Al$_{2}$Fe$_{3}$Ge in P$\bar{3}$m1, trigonal, j: 1.2, double counting: fixed, bands: r2scan, kelvin: 600, wavelength: 5000 | r²SCAN+DMFT at 600 K with J = 1.2 eV and a fixed double counting | calculated paramagnetic-state gap in the dynamical mean-field theory calculation of optical properties: 0.0 eV | DMFT-calculated reflectivity R at λ = 5000 nm: 92 % | DMFT absorption coefficient at 5000 nm: 36.7 per μm | optical spectral weight ratio SW_DMFT/SW_band (0.5 eV cutoff): 68 % | α$_{sol}$ (flat metal surface, DMFT): 48.9 % | DMFT luminous transmittance of a 10 nm thick metallic film: 38 %
Mn$_{3}$Si in I4/mmm, tetragonal, double counting: fixed, bands: r2scan, kelvin: 600, wavelength: 5000 | r²SCAN+DMFT at 600 K with a fixed double counting | calculated paramagnetic-state gap in the dynamical mean-field theory calculation of optical properties: 0.0 eV | DMFT-calculated reflectivity R at λ = 5000 nm: 84 % | DMFT absorption coefficient at 5000 nm: 29.0 per μm | optical spectral weight ratio SW_DMFT/SW_band (0.5 eV cutoff): 56 % | solar absorptance α$_{s}$ of a planar surface (DMFT): 35 % | DMFT luminous transmittance of a 10 nm thick metallic film: 19 %; vs expt.: Mn3Si (Fm-3m): band gap 0 eV (a metal, no gap)
SnMn$_{7}$N$_{2}$ in P4/mmm, tetragonal | r²SCAN+DMFT at 600 K with no U on the anions and a fixed double counting | calculated paramagnetic-state gap in the dynamical mean-field theory calculation of optical properties: 0.0 eV | DMFT-calculated reflectivity R at λ = 5000 nm: 79 % | solar absorptance α$_{s}$ of a planar surface (DMFT): 43.3 %
TiSc$_{4}$N$_{5}$ in I4/mmm, tetragonal, double counting: fixed, bands: r2scan, kelvin: 600, wavelength: 633 | r²SCAN+DMFT at 600 K with no U on the anions and a fixed double counting | calculated paramagnetic-state gap in the dynamical mean-field theory calculation of optical properties: 0.0 eV | DMFT-calculated reflectivity R at λ = 633 nm: 22 % | DMFT absorption coefficient at 633 nm: 10.9 per μm | optical spectral weight ratio SW_DMFT/SW_band (0.5 eV cutoff): 92 % | α$_{sol}$ (flat metal surface, DMFT): 65 % | DMFT luminous transmittance of a 10 nm thick metallic film: 59.2 %